When Ti3P2S3 [P-62m, No. 189] is calculated with PBE, the density is 3.701 g cm⁻³, the average nearest-neighbor distance is 2.443 Å, the lattice constant a is 6.792 Å, the cell length c is 3.388 Å and the ⟨d⟩ from the S site to its 3 NNs is 2.367 Å. When VRuS4 [P21/c, No. 14] (at 5 gigapascals) is calculated with r2SCAN, the highest spin magnetic moment among all atomic sites is 2.359 Bohr magnetons. We ran PBE on Pd2AuBi [Fm-3m, No. 225] and found that its heat of formation is -0.19 eV/atom. We ran PBE on Y3InN4 [R-3m, No. 166] and found that its heat of formation is -1.22 eV/atom. When Cd4MnSe5 [R3m, No. 160] (at 4 gigapascals) is calculated with r2SCAN, the net magnetization is 0.50 Bohr magnetons per atom. When SrAl6HfO12 [C2, No. 5] ((001) biaxial strain, ε = -1.5%) is calculated with PBE, the average volume per atom is 12.4 Å³/atom. When WTi2VO8 [C2/m] (+1% biaxial strain in the (010) plane, other dimensions held) is calculated with PW91, the N(E) within ~0.4 eV of EF is 0.504 states/eV per atom, the spin polarisation of the electronic states near the Fermi level is 46.59 % and the highest spin magnetic moment among all atomic sites is 1.785 Bohr magnetons. We ran r2SCAN on TaNb2Co8Ni [Pmm2, No. 25] and found that its highest spin magnetic moment among all atomic sites is 1.016 Bohr magnetons. We ran PBEsol on Ni3Cu3Sn2 [Amm2, No. 38] ((001) biaxial strain, ε = +0.75%) and found that its N(E) within ~0.2 eV of EF is 0.517 states/eV per atom, its strain energy is 1.007 meV atom⁻¹ and its average in-plane stress (σxx + σyy)/2 (tensile > 0) is 1.756 GPa. When Cd3HgTe4 [Cm, No. 8] is calculated with HSE06@PBE, the calculated min. direct gap is 1.014 eV. As measured, Cd0.75Hg0.25Te (alloy, F-43m) has an optical gap of 1.03 eV (film, electrodeposited, annealed at 300 C, optical absorption). We ran PBE on Nb2Mo2Se5S [Pm, No. 6] ((001) biaxial strain, ε = +0.8%) and found that its N(E) within ~0.2 eV of EF is 0.436 states/eV per atom, its strain energy is 0.682 meV atom⁻¹ and its average in-plane stress (σxx + σyy)/2 (tensile > 0) is 0.866 GPa. We ran PET-OMAD-S (machine-learned potential) on Cd7HgSe6Te2 [Amm2] and found that its lowest ω_opt(Γ) (< 0 if imaginary) is 23.07 cm⁻¹. We ran PBE on PbAs2S4 [Pnma, No. 62] and found that its lattice constant a is 9.491 Å, its unit cell dimension b is 3.757 Å, its cell length c is 18.57 Å, its density is 4.867 g cm⁻³, its average nearest-neighbor distance is 2.421 Å and its shortest As nearest-neighbour distance is 2.277 Å. When it is measured, a = 7.89, b = 4.19, c = 19.62 Å (diffraction, on the paper's own axes). When PbAs2S4 (sartorite, P21/c) is measured, the density is 5.05 g/cm³ (measured specific gravity). We ran PET-OMat-S (machine-learned potential) on TaNbN2 [C2, No. 5] (-2.4% axial strain in the [100] direction) and found that its strain energy is 10.69 meV atom⁻¹ and its uniaxial stress (+ tensile, − compressive) is -13.27 GPa. We ran PBEsol on NiPd [R-3m, No. 166] and found that its net magnetization is 0.52 Bohr magnetons per atom. We ran PBE on MgZn4S4Se [R3m] and found that its hole effective mass (harmonic mean over directions) is 0.587 m_e.